## CaBe(CO3)2 in I-42d
r²SCAN results
mean atomic volume: 10.9 Å³/atom

## TlLaCo2O6 in P21
r²SCAN+U results
mean atomic volume: 11.2 Å³/atom

## Dy2Pt2In in P4/mbm
PBE results
mean atomic volume: 22.2 Å³/atom

## LiCu2F6 in P42/mnm
r²SCAN results
mean atomic volume: 10.5 Å³/atom

## V2Fe4BeSi in P4/mmm
PBE results
mean atomic volume: 10.7 Å³/atom

## NiCoMn2Se4 in I-4
r²SCAN results
mean atomic volume: 22.5 Å³/atom

## LaAuGa in Imm2
r²SCAN results
mean atomic volume: 23.2 Å³/atom

## Mg2Ti3N5 in I41/a
r²SCAN results
mean atomic volume: 9.7 Å³/atom

## KMnVO4 in P-3
r²SCAN+U results
mean atomic volume: 16.2 Å³/atom
expt.: KMnVO4 (P21/c): volume = 14.10 Å³/atom (293 K, diffraction)

## LiOsMoO6 in P-421m
r²SCAN results
mean atomic volume: 10.8 Å³/atom

## GdNi12B6 in R-3m
r²SCAN results
mean atomic volume: 9.9 Å³/atom

## Er2RhPt in P4/mmm
r²SCAN results
mean atomic volume: 19.7 Å³/atom